Calculated properties

When CuAl (Pm-3m, cubic) (started as CsCl type) is calculated with EAM (force field), the volume is 11.5 Å³ per atom. As measured, CuAl (C2/m) has a volume of 14.03 Å³/atom (diffraction).

We ran r2SCAN on monoclinic sodium carbonate (+0.75% biaxial strain in the (001) plane) and found that its volume is 11.3 Å³ per atom. In the lab, unstrained Na2CO3 (C2/m) shows a volume of 11.52 Å³/atom (diffraction).

When ordered Hf0.75Zr0.25O2 (Cmmm, orthorhombic) is calculated with optB88-vdW, the volume is 10.8 Å³ per atom.

When B11 TiAg (P4/nmm) is calculated with PBEsol, the volume is 16.4 Å³ per atom. As measured, TiAg (P4/mmm) has a volume of 17.17 Å³/atom (diffraction).

When BiNbLi2O6 (R3, rhombohedral) is calculated with MACE-MPA-0 (machine-learned potential), the volume is 12.4 Å³ per atom.

We ran LDA on Pd (palladium) (-3% biaxial strain in the (001) plane) and found that its volume is 13.9 Å³ per atom. Experiment gives unstrained Pd (Fm-3m) a volume of 14.75 Å³/atom (diffraction).

When VHfCN (R3m) (-1.5% biaxial strain in the (0001) plane) is calculated with r2SCAN, the volume is 10.2 Å³ per atom.

When B1 silicon carbide (+3% biaxial strain in the (001) plane) is calculated with PBEsol+D3, the volume is 8.5 Å³ per atom. In experiments on unstrained SiC (24-layer polytype, R3m), the volume is 10.37 Å³/atom (diffraction).

We ran PET-OMat-S (machine-learned potential) on AuGaSSe (R3m) and found that its volume is 19.3 Å³ per atom.

We ran GFN1-xTB (tight binding) on Sn3GeSi2 (P3m1, trigonal) (+0.5% biaxial strain in the (10-10) plane) and found that its volume is 27.8 Å³ per atom.

We ran PBEsol on spinel magnesium scandium sulfide and found that its volume is 21.2 Å³ per atom. When it is measured, the volume is 21.43 Å³/atom (diffraction).

When W3NbS4Te4 (P3m1) (+2.4% biaxial strain in the (0001) plane) is calculated with r2SCAN+D3(BJ), the volume is 22.5 Å³ per atom.

We ran PBEsol on sulvanite copper niobium sulfide (P-43m, cubic) (+2% uniaxial strain along [001]) and found that its volume is 20.4 Å³ per atom. In experiments on unstrained Cu3NbS4 (P-43m), the volume is 20.80 Å³/atom (294 K, diffraction).

When L12 MnNi3 (+1% biaxial strain in the (111) plane) is calculated with PBEsol, the volume is 10.9 Å³ per atom. Experimentally, unstrained MnNi3 (Pm-3m) has a volume of 11.60 Å³/atom (diffraction).

When TiZrHfN3 (Imm2, orthorhombic) (-1.6% biaxial strain in the (001) plane) is calculated with PBE, the volume is 11.0 Å³ per atom.

When Al10CoMo (R-3, rhombohedral) is calculated with MACE-MPA-0 (machine-learned potential), the volume is 14.7 Å³ per atom.

We ran MACE-MPA-0 (machine-learned potential) on NaNbO3 (sodium niobate) (R3m, rhombohedral) (+2.4% biaxial strain in the (0001) plane) and found that its volume is 13.5 Å³ per atom. As measured, unstrained NaNbO3 (Pbcm) has a volume of 11.89 Å³/atom (diffraction).

When wurtzite InSb (P63mc) (+1.6% biaxial strain in the (0001) plane) is calculated with MACE-MPA-0+D3(BJ) (machine-learned potential), the volume is 35.5 Å³ per atom. In experiments on unstrained InSb (F-43m), the volume is 33.98 Å³/atom (diffraction).

We ran PBEsol on Nb2TiTaO8 (Cm) and found that its volume is 12.9 Å³ per atom.

We ran PW91 on NbTaLi2O6 (R3, rhombohedral) and found that its volume is 11.0 Å³ per atom.

When NbSi (Cmmm, orthorhombic) is calculated with PET-OMAD-S (machine-learned potential), the volume is 15.5 Å³ per atom.

We ran GFN1-xTB (tight binding) on AlGaIn2N4 (P3m1, trigonal) (+1% biaxial strain in the (0001) plane) and found that its volume is 15.2 Å³ per atom.

We ran PET-OMat-S (machine-learned potential) on AuSrH3 (Pm-3m) and found that its volume is 12.5 Å³ per atom.

When Sn2HfO6 (P-3m1, trigonal) is calculated with PBEsol, the volume is 10.9 Å³ per atom.